Crystal & Symmetry & System & experiment & Method & Remark & Result \\
\hline
Co9Hf5As7 & Amm2, orthorhombic & - & - & PBE & - & volume 14.4 Å3/atom \\
NaK5Se3 & P-62m, hexagonal & P = 3 GPa & - & PET-MAD-S 1.6 (machine-learned potential) & - & volume 30.2 Å3/atom \\
FeNbTe4 & Pm & - & - & rev-vdW-DF2 & - & ΔHf -0.27 eV/atom \\
cubic TiCaO3 & Pm-3m, cubic & - & TiCaO3 (Pnma): Debye temperature 750 K (calorimetric, from low-temperature heat capacity); TiCaO3 (perovskite, Pnma): Poisson's ratio 0.25, longitudinal speed of sound 8.84 km/s (isotropic aggregate value), transverse speed of sound 5.07 km/s (isotropic aggregate) & PW91 & - & VRH Poisson's ratio 0.253; polycrystalline longitudinal elastic wave velocity vl 9.045 km/s; transverse acoustic velocity vT in polycrystalline form 5.201 km/s; θD^el 757.8 K \\
NiO & - & two-dimensional crystal & - & PBEsol & - & magnetization M 0.49 μB/atom \\
Hg2Cd4S3Se3 & P-3m1, trigonal & - & - & PBE & doubtful & mean density of states in a window of roughly ±0.4 eV centred on EF 0.240 states/eV per atom \\
MoTe2 & P21/m & -0.8% biaxial strain in the (001) plane & MoTe2 (1T' monoclinic, P21/m): a = 6.32, b = 3.469, c = 13.86 Å (single crystal, 300 K, single-crystal X-ray diffraction, on the paper's own axes); unstrained MoTe2 (β, monoclinic, P21/m): density 7.67 g/cm³ & PBE+D3(BJ) & - & a-axis length 6.284 Å; cell length b 3.442 Å; lattice parameter c 13.38 Å; theoretical density 8.075 g/cm³; nearest-neighbor distance averaged over all atoms 2.727 Å; shortest Te–neighbor distance in the first coordination shell 2.700 Å \\
CuSbTe2 & R-3m, rhombohedral & - & - & MACE-MPA-0 (machine-learned potential) & - & volume 26.0 Å3/atom \\